Simulation summary

compound, space group, case, experiment, method, remark, formation energy [eV per atom]
HfSi4C5, "I-4, #82", -, -, DFT (PBEsol), -, -0.1
lead tin selenide Pb4Sn3Se7, "R-3m, #166", "R-3m chemical order, 14% hetero-pairs", -, DFT-LDA, -, -0.5
cesium silver indium bromide Cs2AgInBr6, "P4/mmm, #123", -, -, DFT (PBEsol), -, -1.3
M-YTaO4, C2/c, -, "formation enthalpy -2067 kJ/mol (powder, 298 K, oxide melt solution calorimetry)", SevenNet-l3i5+D3(BJ) (machine-learned potential), -, -3.3
zirconium titanium nitride ZrTiN, "Pmn21, #31", -, -, DFT (PBEsol), -, -1.5
Ti4TeO3, "P-6m2, #187", -, -, r2SCAN meta-GGA, doubtful: it includes the strain energy of another functional's geometry, -1.8
In2GaNSb2, "P3m1, #156", -, -, PET-MAD-S 1.6 (machine-learned potential), -, 0.1
scandium gallium aluminum selenide Sc2GaAlSe6, "Cm, #8", -, -, DFT-LDA, -, -1.1